DFT results

At the HSE level, Sc<sub>4</sub>InBAs<sub>6</sub> (P3m1, No. 156) shows a computed band gap of 0.27 eV.
According to GW (G₀W₀@PBE), In3P2As (P3m1) has a computed band gap of 0.68 eV.
According to DFT-LDA, PbSi<sub>2</sub>C<sub>2</sub>Sn (P3m1, No. 156) (ε_[0001] = -3.6%, uniaxial) has a computed band gap of 0.00 eV.
At the GGA-PBEsol level, an isolated sheet of ZrSnSe<sub>4</sub> (-1.6% equibiaxial in-plane strain) shows a computed band gap of 0.00 eV.
At the GW (G₀W₀@PBE) level, HfGeO<sub>4</sub> (Cmmm, No. 65) (lattice fixed to that of TiGeO<sub>4</sub>) shows a computed band gap of 3.91 eV.
According to r²SCAN, Ge<sub>2</sub>BiSbS<sub>5</sub> (R3m, No. 160) (remark: doubtful: the gap is so narrow that the bands may be crossed or inverted) has a computed band gap of 0.03 eV.
At the HSE06@PBE level, K2AgSbI6 (Fm-3m) (at 2 GPa) shows a computed band gap of 0.67 eV.
At the HSE level, a sheet of Mg2ClBr3 shows a computed band gap of 5.95 eV.
According to r2SCAN+SOC, an isolated sheet of ZrSnSSe<sub>3</sub> has a computed band gap of 0.21 eV.
According to GGA-PBEsol, LaLuV2O8 (I-4m2) has a computed band gap of 2.89 eV.
According to HSE, SiGe (P2<sub>1</sub>/m, No. 11) (under biaxial strain of -2% in the (001) plane) has a computed band gap of 0.75 eV. As measured, Si0.5Ge0.5 (alloy, amorphous) has an optical gap of 1.43 eV (film, hydrogenated a-Si,Ge:H, about 50 at.% Ge, magnetron sputtered, Tauc plot).
According to r2SCAN+rVV10, FeSi-type CoGe (P = 8 GPa) has a computed band gap of 0.00 eV. When CoGe (P213) at ambient pressure is measured, the band gap is 0 eV (metallic, no gap).
At the PBE0 level, TiSiO4 (P21) (on the lattice of GeSiO4) shows a computed band gap of 6.39 eV.
At the DFT-LDA level, tetradymite-type Sb<sub>2</sub>SeTe<sub>2</sub> (under biaxial strain of +1% in the (0001) plane) shows a computed band gap of 0.00 eV. In experiments on unstrained Sb2SeTe2 (R-3m), the band gap is 0.34 eV (296 K, optical transmission).
According to r²SCAN, SrFeOTe (Cmcm, No. 63) has a computed band gap of 0.00 eV.
At the HSE06@PBE level, BaPb<sub>2</sub>Zr<sub>3</sub>O<sub>9</sub> (Amm2, No. 38) (ε_[100] = +2%, uniaxial) shows a computed band gap of 4.42 eV.
According to WC, Au<sub>2</sub>CuInSn<sub>4</sub> (P2/m, No. 10) has a computed band gap of 0.00 eV.
At the HSE06@PBE level, WMo<sub>3</sub>S<sub>8</sub> (Pmm2, No. 25) ((010)-plane biaxial strain: +2.4%, cell clamped out of plane) shows a computed band gap of 1.11 eV.
According to r²SCAN, CeYAl<sub>4</sub> (F-43m, No. 216) has a computed band gap of 0.00 eV.
At the GGA-PBEsol level, Ga<sub>2</sub>Al<sub>3</sub>P<sub>4</sub>As (R3m, No. 160) shows a computed band gap of 1.27 eV.
At the r²SCAN level, Pb2SSe (P4/mmm) shows a computed band gap of 0.56 eV. When PbS0.5Se0.5 (alloy, Fm-3m) is measured, the band gap is 0.33 eV (300 K).
According to RPBE, YAlO<sub>3</sub> (R32, No. 155) has a computed band gap of 4.30 eV.
According to HSE, Sc<sub>2</sub>GaN<sub>3</sub> (Immm, No. 71) (lattice fixed to that of Sc<sub>2</sub>InN<sub>3</sub>) has a computed band gap of 2.01 eV.
At the GGA-PBE level, ScVZn<sub>2</sub> (P4/mmm, No. 123) shows a computed band gap of 0.00 eV.
According to PBE0@PBE, Ga<sub>3</sub>AlN<sub>4</sub> (Pm, No. 6) has a computed band gap of 4.13 eV. In experiments on Ga3AlN4 (alloy, P63mc), the band gap is 3.95 eV (film, 106 nm, 300 K, spectroscopic ellipsometry).
According to GGA-PBEsol, ordered Cs₁.₅Rb₀.₅LiInI₆ (R3m) has a computed band gap of 0.99 eV.
At the GGA-PBE level, Mg<sub>4</sub>Ta<sub>2</sub>Se<sub>9</sub> (P-3c1, No. 165) shows a computed band gap of 0.50 eV.
At the GW (G₀W₀@PBE) level, GeSiP<sub>2</sub> (P3m1, No. 156) (P = 1 GPa) shows a computed band gap of 1.35 eV.
At the r2SCAN+D4 level, Cd<sub>4</sub>HgSe<sub>5</sub> (R3m, No. 160) shows a computed band gap of 0.52 eV.
According to PBE+D3(BJ), W<sub>2</sub>SeTe<sub>3</sub> (P-3m1, No. 164) has a computed band gap of 0.52 eV.
At the vdW-DF-cx level, MgCdSnGeO<sub>6</sub> (R3, No. 146) shows a computed band gap of 1.20 eV.
At the GGA-PBEsol level, B2 CaCd (Pm-3m) shows a computed band gap of 0.00 eV.